Formula; Space group; observed; Method; Atomic volume [A^3/atom]
ordered GeSe0.8Te0.2; I4/mmm, #139; -; PET-MAD-S 1.6 (machine-learned potential); 23
PtZnF6; R-3, #148; volume = 12.37 Å³/atom (diffraction); r2SCAN meta-GGA; 12
WPdNi4; F-43m, #216; -; r2SCAN meta-GGA; 12
MgNi2Al; P63/mmc; -; LAK; 14
ScPdSn; P63mc, #186; -; PET-MAD-S 1.6 (machine-learned potential); 20
inverse perovskite Ti3InN; -; -; r2SCAN meta-GGA; 15
vacancy-ordered double perovskite Cs2RuBr6; -; -; DFT (PBEsol); 32
MoPt3Al2; P4/mmm, #123; -; HSE12s; 14